{"formula": "Cr1 N2 V2 W1", "sg": "P4mm, tetragonal", "case": "on the lattice of Nb2WCrN2", "xc": "DFT (r2SCAN)", "remark": "doubtful", "calculated band gap [eV]": 0.00}
{"formula": "Hf1 Ni2 Sn2 Ti1", "sg": "Pmn2_1, orthorhombic", "case": "+4.5% biaxial strain in the (100) plane, other dimensions held", "xc": "DFT (r2SCAN)", "calculated smallest direct gap [eV]": 0.309}
{"formula": "Cr4 S3 Se3", "sg": "R3, rhombohedral", "case": "+1.6% uniaxial strain along [0001], other dimensions held", "xc": "DFT (PBE)", "largest spin moment on one atom [μB]": 3.185}
{"formula": "monoclinic ZrO2", "sg": "P2_1/c, monoclinic", "case": "+0.75% biaxial strain in the (001) plane", "xc": "HSE06@PBE", "calculated smallest direct gap [eV]": 5.596, "observed": "unstrained ZrO2 (monoclinic, P21/c): smallest direct gap 5.3 eV (electron energy loss spectroscopy)"}